When LiCrGe2O6 (space group P21/c) is calculated with PBE+D3, the isotropic shear modulus is 57.1 GPa, the isotropic Young's modulus is 145 GPa, the isotropic Poisson's ratio is 0.270, the elastic constant C11 is 192 GPa, the elastic constant C12 is 82.6 GPa and the elastic constant C13 is 70.1 GPa.

When monoclinic Li2SO4·H2O (space group P21, no. 4) is calculated with vdW-DF3-opt2, the energy of formation is -1.73 eV/atom. When it is measured, the formation enthalpy is -1736 kJ/mol for Li2SO4(H2O), or -1.799 eV/atom (298.15 K).

We ran PBE0 on monoclinic Cs2 Hg3 I8 (space group Cm, no. 8) (remark: it relaxed far from the starting structure) and found that its lattice constant a is 7.606 Å, its lattice constant b is 22.523 Å, its lattice constant c is 8.253 Å and its cell angle β is 109.17 degrees.

We ran vdW-DF2 on monoclinic nickel thiophosphate (space group C2/m, no. 12) and found that its lattice constant a is 6.026 Å, its lattice constant b is 10.435 Å, its lattice constant c is 6.898 Å and its cell angle β is 106.78 degrees. Experimentally, it has a = 5.812 Å (on the paper's own axes).

When sphalerite-type cuprous fluoride is calculated with HSE06+D3, the energy of formation is -0.87 eV/atom.

When monoclinic manganese tetraboride (space group P21/c, no. 14) is calculated with optB88-vdW, the elastic constant C33 is 515 GPa, the elastic constant C44 is 226 GPa and the elastic constant C66 is 218 GPa.

When cubic uranium trialuminide (space group Pm-3m, no. 221) is calculated with LAK, the lattice constant a is 4.313 Å. When it is measured, a = 4.287 Å (cubic).

We ran G0W0 and the Wannier-Mott model, for the lowest exciton, which may be dark or indirect on cubic As2 Cd4 I3 (space group Pa-3, no. 205) (at the r2SCAN+rVV10 geometry) (remark: with the binding by the Wannier–Mott model) and found that its calculated optical gap is 2.27 eV.

When tetragonal RDP (space group I-42d, no. 122) is calculated with revPBE, the energy of formation is -1.69 eV/atom. Experiment gives RbH2PO4 (I-42d) a formation enthalpy of -1562.9 kJ/mol (298 K).

We ran revPBE on tetragonal Ce1 Co1 In5 (space group P4/mmm, no. 123) and found that its lattice constant a is 4.682 Å and its lattice constant c is 7.624 Å. When Ce1 Co1 In5 (P4/mmm) is measured, a = 4.62, c = 7.56 Å (powder X-ray diffraction).

When orthorhombic Ag8SiS6 is calculated with PBE+D3 (remark: it relaxed far from the starting structure), the energy of formation is -0.21 eV/atom.

When hexagonal As1 C1 V2 (space group P63/mmc, no. 194) is calculated with RPBE, the net moment is 0.00 μB/atom.

When Ba3Dy2P4S16 (space group Pbcn) (on the r2SCAN structure) is calculated with G₀W₀@r2SCAN (remark: 4f levels left out), the calculated least direct gap is 4.15 eV.

We ran r2SCAN+D3 on A15 trichromium silicide and found that its elastic constant C33 is 425 GPa, its elastic constant C44 is 157 GPa and its elastic constant C66 is 157 GPa. In the lab, it shows a C44 of 129 GPa.

When CsCl-type LuPd is calculated with optB86b-vdW, the volume is 19.8 Å³/atom. As measured, LuPd (Pm-3m) has a volume of 19.91 Å³/atom (diffraction).

When spinel mercury chromium sulfide is calculated with HSE06, corrected for spin-orbit coupling, the calculated band gap is 0.98 eV. In experiments on HgCr2S4 (Fd-3m), the optical gap is 1.4 eV (spinel, 298 K).

When monoclinic Fe4Al13 is calculated with DFT (LDA), the spin moment of Fe is 0.00 μB.

We ran PBE+D3 on monoclinic Li1 O8 W2 Yb1 (space group P2/c, no. 13) and found that its lattice constant a is 4.972 Å, its lattice constant b is 5.919 Å, its lattice constant c is 10.869 Å and its cell angle β is 114.69 degrees.

We ran revPBE on CsCl-type ammonium chloride (space group P-43m, no. 215) and found that its elastic constant C33 is 36.9 GPa, its elastic constant C44 is 4.0 GPa and its elastic constant C66 is 4.0 GPa.

When face-centered cubic iridium is calculated with r2SCAN+D4, the net moment is 0.00 μB/atom.

When tetragonal Ba1 Cu1 F1 Se1 (space group P4/nmm, no. 129) is calculated with BEEF-vdW, the volume is 21.5 Å³/atom.

We ran vdW-DF3-opt2 on Heusler Ru2VSi and found that its lattice constant a is 5.902 Å.

When rhombohedral Pt1 Te1 (space group R-3m, no. 166) is calculated with revPBE, the lattice constant a is 4.037 Å and the lattice constant c is 21.030 Å. In experiments on it, a = 3.963, c = 19.983 Å (ZrCl type, monoclinic structure described in idealised rhombohedral symmetry, hexagonal axes).

We ran r2SCAN0 on orthorhombic Fe1 La4 S10 Sb2 (space group Pbcm, no. 57) and found that its calculated least direct gap is 3.11 eV.

We ran vdW-DF3-opt2 on RbSb (space group P212121) and found that its energy of formation is -0.46 eV/atom. In the lab, it shows a formation enthalpy of -100 kJ/mol (298.15 K, National Bureau of Standards selected value).

When cubic BTO is calculated with r2SCANh, the lattice constant a is 3.982 Å. As measured, it has a = 3.98 Å (E2_1 (perovskite type), listed as cubic, diffraction).

We ran SCAN on trigonal dichromium nitride (space group P-31m, no. 162) and found that its lattice constant a is 4.828 Å and its lattice constant c is 4.516 Å. As measured, Cr2N (P-31m) has a = 4.805, c = 4.479 Å (hexagonal close-packed, N superlattice, N-rich end of homogeneity range).

We ran HISS on monoclinic Ge1 S3 Sn1 (space group P21/c, no. 14) (at the r2SCAN+rVV10 geometry) and found that its calculated least direct gap is 2.62 eV. As measured, Ge1 S3 Sn1 (P21/c) has a band gap of 2.23 eV.

When chalcopyrite ZGP (space group I-42d, no. 122) is calculated with DFT-r2SCAN, the lattice constant a is 5.449 Å and the lattice constant c is 10.731 Å. In the lab, it shows a = 5.46, c = 10.71 Å (chalcopyrite, 298 K).

When rock-salt titanium mononitride (space group Fm-3m, no. 225) is calculated with r2SCAN+D4 (remark: the same as without the splitting, since it is a metal in r²SCAN+D4), the highest phonon at Γ with LO-TO splitting is 530 cm⁻¹.

We ran SCAN on tetragonal Ag2 Y1 (space group I4/mmm, no. 139) and found that its lattice constant a is 3.701 Å and its lattice constant c is 9.176 Å. When Ag2 Y1 (I4/mmm) is measured, a = 3.701, c = 9.201 Å (MoSi2 type).

We ran DFT-HSE06 on CsCl-type ScAl and found that its lattice constant a is 3.367 Å. Experimentally, ScAl (Pm-3m) has a = 3.45 Å (CsCl type, 298 K).